AlIn2Se4 (No. 82), biaxially strained by -0.75% in the (001) plane / PET-OMat-S (machine-learned potential) / volume: 30.4 Å³/atom
Sn2Cu3Ag3 (No. 47) / PBEsol / energy of formation: 0.06 eV/atom
VSi4C5 (No. 160) / PBEsol+DMFT / largest lasting moment of a d shell in the paramagnet: 0.257 μB / largest instantaneous moment of a d shell: 1.685 μB / mass enhancement of the quasiparticles: 1.204
Zn7CuO8 (P4/mmm), +1% biaxial strain in the (110) plane / HSE06 / net moment: 0.06 μB/atom
MgCdS2 (Amm2) / PET-MAD-S 1.6 (machine-learned potential) / bulk modulus: 32 GPa
Ba3La6CoRu2 (P-31m) / MACE-MPA-0 (machine-learned potential) / volume: 38.4 Å³/atom
InCo6Fe5 (No. 71), biaxially strained by -1.6% in the (001) plane / HISS / computed band gap: 0.00 eV
Ge3SiC4 (No. 187), +2% strain along the [11-20] axis, no transverse cell relaxation / HLE16 / mean electron mass: 0.54 m_e
NiSn2SrF8 (No. 10) / SOGGA / net moment: 0.17 μB/atom
SnMgSeTe (No. 186) / LDA (remark: doubtful: it includes the strain energy of another functional's geometry) / energy of formation: -0.59 eV/atom
InNiZrLi (No. 129) / vdW-DF / energy of formation: -0.21 eV/atom
V4W (No. 87) / PBEsol / density of states within about 0.2 eV of the Fermi level: 1.370 states/eV per atom
RuGe4 (No. 152) / r2SCAN (remark: doubtful: the average over energy may be far from the value at the Fermi level itself, and can even change the other way) / density of states within about 0.4 eV of the Fermi level: 0.399 states/eV per atom
Ni2CoMg5O8 (No. 123) / r2SCAN (remark: not the ground state) / energy of formation: -2.26 eV/atom
Sn2Rh (No. 64), biaxially strained by +1% in the (010) plane / HSE12 / density of states within about 0.4 eV of the Fermi level: 0.271 states/eV per atom / energy relative to the unstrained cell: 2.608 meV/atom / mean in-plane stress, positive in tension: 2.118 GPa
Cd4MnS4Se (I-4), spins alternating (101) planes / r2SCAN / volume: 25.3 Å³/atom
WVTa4 (No. 12), [010], [001] shear strain component = +0.75% / PBEsol / computed band gap: 0.00 eV
MnNi2In3 (P4/mmm), at 4.5 GPa / HSE06 / volume: 15.9 Å³/atom
SnHgSe2, sheet / LDA / computed band gap: 0.36 eV
SnZrO3 (P4mm), +1% uniaxial strain along [110], other dimensions held / WC / computed band gap: 1.30 eV
AlSnZnZr (No. 47) / PBEsol / volume: 18.3 Å³/atom
HgFeLa2O6 (No. 148) / PBEsol (remark: doubtful) / energy of formation: -2.20 eV/atom
NiIr7 (I4/mmm) / r2SCAN / volume: 13.8 Å³/atom
ScNaTe2 (No. 166), fixed NaLuTe2 cell / PBEsol+U / computed band gap: 0.78 eV; vs experiment: unstrained ScNaTe2 (R-3m): band gap = 1.2 eV (powder, optical absorption)